Simulation summary

* ordered ZnTe0.5S0.5 (space group Cm), (010) facet: r2SCAN+rVV10 VBM depth below vacuum 5.8 eV
* Nb4Sr5O15 (space group P-3m1): HSE06 calculated band gap 4.0 eV [experimental value: Nb4Sr5O15 (P-3c1): band gap 4.04 eV (powder, diffuse reflectance onset)]
* IrLa4O7 (space group C2/m): r2SCAN elongation of the Wulff shape 1.16, equilibrium morphology flatness 1.086, Wulff area fraction of the main facet family 35 %, area-weighted mean surface energy from the Wulff construction 0.85 J m⁻², formation energy of a 5 nm nanoparticle -3.031 eV/atom, Wadell sphericity of the Wulff polyhedron 0.87
* FeRb3O3 (space group C2/m): r2SCAN+U average volume per atom 20 Å³ per atom